DFT results

Al2GaP2As (P3m1, trigonal), -3% biaxial strain in the (10-10) plane; GFN1-xTB (tight binding); energy relative to the unstrained cell: 16.88 meV/atom; mean in-plane stress, positive in tension: -4.260 GPa
SnSiGe2 (P-4m2, tetragonal), -3% uniaxial strain along [100]; GFN1-xTB (tight binding); energy relative to the unstrained cell: 5.318 meV/atom; uniaxial stress, positive in tension: -2.318 GPa
HfGeTe4 (Cmc21), +0.75% biaxial strain in the (010) plane; vdW-DF-cx; computed band gap: 0.2 eV [measured: unstrained HfGeTe4 (Cmc21): optical gap = 0.6 eV (assuming an indirect gap, at room temperature, from a Tauc plot of absorption)]
ZnBeSeTe (P3m1); GGA-PBE; bulk modulus: 56 GPa